Q: What does DFT-PBEsol give for RuRh2Pt in I-4m2?
A: The density of states within about 0.2 eV of the Fermi level is 1.180 states/eV per atom, the mean Fermi velocity is 4.482 10⁵ m/s, the shear modulus (Hill average) is 179.2 GPa, the Young's modulus (Hill average) is 450.4 GPa, the elastic constant C11 is 489.6 GPa and the elastic constant C12 is 216.7 GPa.

Task: estimate the DFT (r2SCAN) result for Li5AlO4 in P2/m.
Answer: volume 7.8 Å³/atom
As measured, Li5AlO4 (Pmmn) has a volume of 9.35 Å³/atom (diffraction).

Q: What does HISS give for Ti3Mo in Immm (in the V3Mo lattice)?
A: The density of states within about 0.2 eV of the Fermi level is 0.901 states/eV per atom and the mean Fermi velocity is 3.936 10⁵ m/s.

Task: estimate the r2SCAN+D3(BJ)-ATM result for Nb4TeSe in Imma.
Answer: volume 20.8 Å³/atom